Crystal, Symmetry, Case, measured, Theory, Remark, Atomic volume [Å³/atom]
BiPb, R-3m, -, -, DFT (LDA), -, 32.2
O8Sn3Zn2, "P6_3mc, hexagonal", "(0001) biaxial strain, ε = -2%", -, SevenNet-0 (machine-learned potential), -, 12.5
Ni2RuSi6, "I4/mmm, tetragonal", under an applied pressure of 4.5 GPa, -, PET-OMAD-S (machine-learned potential), -, 13.2
CrMoSb4, "P2/m, monoclinic", "(001) biaxial strain, ε = -1%", -, PET-OMat-S (machine-learned potential), -, 23.0
Al2NbRu4Ti, "P4/mmm, tetragonal", "(001) biaxial strain, ε = -2%", -, DFT-r2SCAN, -, 13.9
CdPbSe2, "R-3m, rhombohedral", -, -, DFT-PBE, -, 26.7
CCrN2W2, "Amm2, orthorhombic", +1% strain applied along the [100] axis, -, DFT-r2SCAN, -, 9.6
Mo2O5, Cmmm, -, -, rev-vdW-DF2, -, 13.1
O2Ti, "Pnma, orthorhombic", "(001) biaxial strain, ε = -1.5%", unstrained O2Ti (P42/mnm): volume 10.41 Å³/atom (diffraction), GFN1-xTB (tight binding), doubtful: it relaxed to a cell whose proportions differ from the given one's by over 8%, 14.7
B2 PtSc, -, -, volume 17.45 Å³/atom (diffraction), DFT-r2SCAN, -, 17.8
O6SnSr2Ti, "Pmm2, orthorhombic", -, -, DFT-r2SCAN, -, 12.7
Bi2NPPb4, "Amm2, orthorhombic", -, -, PET-MAD-S 1.6 (machine-learned potential), -, 27.4
ordered CdTe0.5S0.5, "P-4m2, tetragonal", -, -, DFT-PBE, -, 30.9
MnP-type PdSi, -, "(001) biaxial strain, ε = -0.75%", unstrained PdSi (Pnma): volume 14.51 Å³/atom (diffraction), PET-OMat-S (machine-learned potential), -, 15.0
monoclinic P2W, -, -, volume 14.60 Å³/atom (diffraction), SevenNet-0 (machine-learned potential), -, 14.9
GeMn6Pb, "P-6m2, hexagonal", -, -, DFT-PBEsol, -, 12.8
CaO6SrTi2, "Amm2, orthorhombic", "(001) biaxial strain, ε = -2%", -, r²SCAN+D3(BJ)-ATM, -, 11.4
FeB-type SiZr, -, "(001) biaxial strain, ε = +1.5%", unstrained SiZr (Pnma): volume 17.41 Å³/atom (diffraction), PET-OMat-S (machine-learned potential), -, 18.1
As3In4N, "R3m, rhombohedral", "(10-10) biaxial strain, ε = -1.2%", -, DFT (LDA), -, 23.7
InN4Sc2Y, "I4/mmm, tetragonal", +2.25% strain applied along the [100] axis, -, DFT-PBEsol, -, 12.6
ordered Cd0.5Zn0.5O, "P-4m2, tetragonal", -, -, SevenNet-0 (machine-learned potential), -, 14.6
AsBiHg5P2Zn, "Amm2, orthorhombic", -, -, PET-MAD-S 1.6 (machine-learned potential), -, 26.7
CaFeOS, "Cmc2_1, orthorhombic", under an applied pressure of 8 GPa, "CaFeOS (P63mc) at ambient pressure: volume 17.29 Å³/atom (293 K, diffraction)", MACE-MPA-0 (machine-learned potential), doubtful: it relaxed to a cell whose proportions differ from the given one's by over 8%, 16.4
ordered Ta0.5Nb0.5P, "Cm, monoclinic", -, -, DFT-PBE, -, 15.9
LuNi3Ga2, P-62m, -, -, DFT-PBE, -, 14.7
CdO2Sn, "P4/nmm, tetragonal", under an applied pressure of 1 GPa, -, r²SCAN+D3(BJ), -, 15.5
Al2CGeMg, "P3m1, trigonal", under an applied pressure of 4.5 GPa, -, DFT-PBEsol, -, 14.7
CdMgO6Zn4, "P3m1, trigonal", -, -, DFT-PBEsol, -, 12.5
cubic AlLaO3, -, -, volume 11.11 Å³/atom (diffraction), PET-OMat-S (machine-learned potential), -, 11.1
Ge2N8SiSn3, "Pm, monoclinic", -, -, AM05, -, 14.2
inverse spinel Mg2O4Sn, "Imma, orthorhombic", -, -, PET-OMAD-S (machine-learned potential), -, 11.6
zinc-blende GaSb, -, -2.4% strain applied along the [001] axis, -, DFT-PBE, -, 29.7